zincblende SiGe (F-43m), +3.6% shear strain between [001] and [110]
functional: GFN1-xTB (tight binding)
remark: without LO-TO splitting
highest phonon wavenumber at q = 0 (without LO–TO splitting): 341 cm^-1
measured: Si0.5Ge0.5 (diamond-type random alloy, Fd-3m): highest zone-centre phonon = 490 cm⁻¹ (film, 300 K, Raman scattering)

Ca3BaSe4 (P4/mmm), at 4 GPa
functional: DFT (r2SCAN)
lowest q = 0 optical phonon frequency ν_opt (minus sign if imaginary): 46.53 cm^-1
average ε_∞: 5.189
n_∞ (orientational average): 2.278
refractive index difference n_e − n_o: 0.001

Al2GaInP4 (P-42m), +2.4% uniaxial strain along [001], other dimensions held
functional: DFT (r2SCAN)
remark: without LO-TO splitting
highest phonon wavenumber at q = 0 (without LO–TO splitting): 410 cm^-1

VMg3O4 (P2/c), -1.2% biaxial strain in the (100) plane
functional: hybrid DFT (HSE06)
remark: without LO-TO splitting
highest phonon wavenumber at q = 0 (without LO–TO splitting): 611 cm^-1

Cr3CoSn2 (P4mm)
functional: N12
volume per atom: 14.1 Å^3/atom

stannite Cu2MnSnS4 (I-42m), +1.5% biaxial strain in the (110) plane
functional: AM05
total magnetic moment per atom: 0.62 Bohr magnetons per atom
measured: unstrained Cu2MnSnS4 (I-42m): saturation moment per atom = 0.5875 μB (in a saturating field, 1.4 K, vibrating-sample magnetometry)

ZnHg2Cd2Se5 (Cm)
functional: DFT-LDA
volume per atom: 26.6 Å^3/atom

CoAuS2 (P63/mmc)
functional: r2SCAN+rVV10
m_e*: 0.53 m_0

PbZnTe2 (P-4m2)
functional: DFT-LDA
largest normal-mode wavenumber at the simulation cell's Brillouin-zone center: 164.8 cm^-1

molybdenum phosphide (MoP) (P-6m2)
functional: PBEsol+DMFT
largest paramagnetic-state d-shell local moment at long times: 0.070 Bohr magnetons
maximum equal-time d-shell moment: 1.716 Bohr magnetons
ratio of the quasiparticle effective mass to the band mass: 1.088

Al2In3P3Sb2 (R3m), +0.75% shear strain between [11-20] and [0001]
functional: HSE12+SOC
calculated bandgap: 0.22 eV

Mn2SiSe4 (Cmmm)
functional: TM
remark: doubtful: it includes the strain energy of another functional's geometry
enthalpy of formation: -0.43 eV atom⁻¹

Fe2CoGe (P4/mmm), -1% biaxial strain in the (100) plane
functional: hybrid DFT (HSE06)
total magnetic moment per atom: 2.01 Bohr magnetons per atom
measured: unstrained Fe2CoGe (F-43m): saturation moment per atom = 1.25 μB (polycrystal, 5 K, SQUID magnetometry at 5 T)

BiAl2AsTe4 (P2/m)
functional: DFT (PBEsol)
volume per atom: 26.5 Å^3/atom

Ga4In2AsP3Sb2 (C2)
functional: DFT (PBEsol)
lowest q = 0 optical phonon frequency ν_opt (minus sign if imaginary): 42.55 cm^-1

Mn8Co (I4/mmm)
functional: vdW-DF2
remark: not the ground state; doubtful
enthalpy of formation: 0.04 eV atom⁻¹